Calculated properties

| formula | space group | theory | shear modulus [GPa] | Young's modulus [GPa] | expt. |
|---|---|---|---|---|---|
| Pt5Pd | Cmmm | r2SCAN | 58 | 161 | - |
| AlInP2 | Cm | r2SCAN | 41 | 105 | - |
| IrY2O6 | P4_2/mnm | r2SCAN | 61 | 164 | - |
| IrPt4NiCu4Te11I4 | C2/m | r2SCAN+rVV10 | 18 | 46 | - |
| hübnerite (WMnO4) | - | r2SCAN+U | 55 | 145 | - |
| CdCl2-type NiI2 | - | r2SCAN | 11 | 26 | - |
| In2CdGeN4 | I-42m | r2SCAN+rVV10 | 62 | 164 | - |
| InScS2 | P6_3/mmc | r2SCAN | 30 | 77 | - |
| Y4Sb3O | I-42d | r2SCAN | 29 | 76 | - |
| NiSeS | Pmn2_1 | r2SCAN+rVV10 | 58 | 142 | - |
| Cu7Zr16N16Se12 | Pm | r2SCAN | 60 | 157 | - |
| Ta10Te5Se13 | Cm | r2SCAN+rVV10 | 47 | 115 | - |
| SnPt5Hf | P4/mmm | LDA | 88 | 233 | - |
| LiSn2O6H3 | Cm | r2SCAN+rVV10 | 35 | 92 | - |
| Al2Si2O7 | Pnma | r2SCAN | 35 | 88 | - |
| Al5Lu3O12 | Ia-3d | r2SCAN | 116 | 291 | shear modulus = 115 GPa (single crystal, from single-crystal elastic constants), Young's modulus = 287 GPa (single crystal, from single-crystal elastic constants) |